Calculated properties

compound & space group & case & method & volume per atom [Å³/atom] & experiment \\
\hline
Ti$_4$Si$_3$Ge & P2/m, no. 10 & ε_[100] = +1.5%, uniaxial & PBEsol & 14.7 & - \\
WSe$_2$ & P$\bar{6}$m2, no. 187 & +1.5% (0001) biaxial strain & rev-vdW-DF2 & 21.8 & unstrained WSe2 (P63/mmc): volume 20.15 Å³/atom (diffraction) \\
In6N4PAs & P3m1 & -2% biaxial strain in the (0001) plane & mBEEF & 18.5 & - \\
Al$_3$NbW$_2$Ag$_2$ & Pmm2, no. 25 & under 3 GPa pressure & HSE12 & 15.9 & - \\
Pd$_9$AuSn$_2$ & P$\bar{3}$m1, no. 164 & - & PBEsol & 15.6 & - \\
Nb$_2$TiWC$_4$ & P3m1, no. 156 & - & LDA & 12.1 & - \\
Ge8S5SeTe2 & P2/m & - & PBEsol & 21.0 & - \\
Al$_2$Se$_5$ & C2/m, no. 12 & under 4.5 GPa pressure & HSE06+D3 & 21.7 & - \\
Hf2MoSi2 & C2/m & - & PET-OMat-S (machine-learned potential) & 17.1 & - \\
CsLaCdCl6 & P312 & - & HSE06 & 37.7 & - \\
Rb$_2$CsYF$_6$ & Fm$\bar{3}$m, no. 225 & - & PBEsol & 23.6 & - \\
6H-ZnS & - & ε_[11$\bar{2}$0] = +1.5%, uniaxial & PBEsol & 19.4 & unstrained ZnS (8-layer polytype, P63mc): volume 19.71 Å³/atom (diffraction) \\
Pd$_2$Cu$_3$ & I4/mmm, no. 139 & - & PBEsol & 12.7 & - \\
B$_7$NP$_6$ & I$\bar{4}$m2, no. 119 & - & GFN1-xTB (tight binding) & 11.1 & - \\
La$_2$CoNiCu$_2$Si$_4$ & P4mm, no. 99 & - & rMS-RPBEl & 16.4 & - \\
Pb$_5$Sn$_2$Se$_7$ & Immm, no. 71 & - & PBEsol & 27.8 & - \\